DFT results

PW91 gives Ti2N2O (010) (Cmc2_1, no. 36) (9.1 Å film) a computed bandgap of 2.0 eV.
r2SCAN+rVV10 predicts that an atomically thin sheet of carbon (C) (Fmmm, no. 69) (3 layers) has a computed bandgap of 0.0 eV. As measured, C (graphene, P6/mmm) has a band gap of 0.0 eV (monolayer).
HSE06 predicts that YAlN2 (P4/mmm, no. 123) has a computed bandgap of 1.3 eV.
LDA (VWN) gives the (0001) surface of LuAl3 (P63/mmc) (4.6 Å film) a computed bandgap of 0.0 eV. Experiment gives bulk LuAl3 (Pm-3m) a band gap of 0 eV (a metal, no gap).
PBEsol gives NbWSi4 (Cmmm, no. 65) a computed bandgap of 0.0 eV.
WC predicts that a (001) slab of tellurium (Te) (about 10 Å thick, with Se for the outermost Te) has a computed bandgap of 0.0 eV.
HSE06@PBE predicts that the (001) surface of moganite (silicon(IV) oxide) (10.3 Å film) has a computed bandgap of 3.9 eV. As measured, bulk SiO2 (amorphous, fused silica) has a band gap of 8.9 eV.
GLLB-SC predicts that a (100) slab of ordered Ga0.8Al0.2P (about 9 Å thick ({310} on the underlying cubic axes), with B for the outermost Ga) has a computed bandgap of 1.7 eV.
HSE06@PBE gives Ca3S2Se (11-20) (P-6m2, no. 187) (4.0 Å film) a computed bandgap of 3.7 eV.
r2SCAN0+D4 predicts that disilver sulfide (Ag2S) (Pn-3m, no. 224) has a computed bandgap of 3.7 eV. In the lab, Ag2S (P21/c) shows a band gap of 0.9 eV (300 K).
PBE predicts that HfSiC2 (11-20) (P6_3mc, no. 186) (6.6 Å film) has a computed bandgap of 0.9 eV.
HSE06@PBE predicts that CaZnHf2O4F4 (Cm, no. 8) has a computed bandgap of 5.9 eV.
LDA gives MoSSe (P63mc) a computed bandgap of 0.7 eV. In the lab, MoSSe (Janus 1H monolayer, P3m1) shows an optical gap of 1.75 eV (monolayer, 77 K, photoluminescence).
r2SCAN predicts that cadmium diarsenide (CdAs2) (I4_122, no. 98) has a computed bandgap of 0.6 eV. In the lab, it shows a band gap of 1.0 eV (approximate value, crystalline).
HSE06@PBE predicts that HfSnO4 (P2/c, no. 13) has a computed bandgap of 4.9 eV.
PBE predicts that rock-salt lead monotelluride (001) (9.8 Å film) has a computed bandgap of 0.9 eV. Measurements on bulk PbTe (Fm-3m) find a band gap of 0.3 eV (298 K).
HSE06 gives Pb3S2Se (11-20) (P-3m1, no. 164) (6.3 Å film) a computed bandgap of 0.0 eV.
PBE+D3(BJ) predicts that an atomically thin sheet of Sb2Se2Te (R3m, no. 160) (2 layers) has a computed bandgap of 0.3 eV.
HSE06@PBE predicts that zinc monoselenide (ZnSe) has a computed bandgap of 2.4 eV. In experiments on it, the band gap is 2.6 eV (cubic).
PBEsol0 gives LaYGeI2 (P2/m) a computed bandgap of 1.2 eV.
HSE06@PBE predicts that the (10-10) surface of wurtzite AlN (P63mc) (10.8 Å film) has a computed bandgap of 3.9 eV. Measurements on bulk AlN (2H, P63mc) find a band gap of 6.2 eV (300 K).
PBEsol gives an atomically thin sheet of TaVO5 (P2_1/m, no. 11) (1 layer) a computed bandgap of 1.9 eV.
SCAN gives ordered In0.25Ga0.75N (P1, no. 1) a computed bandgap of 1.3 eV. In experiments on In0.25Ga0.75N (alloy, P63mc), the band gap is 2.55 eV (film, 105 nm, 295 K, optical transmission).
HSE06@PBE predicts that Si5C3Ge2 (100) (C2, no. 5) (15.3 Å film) has a computed bandgap of 0.9 eV.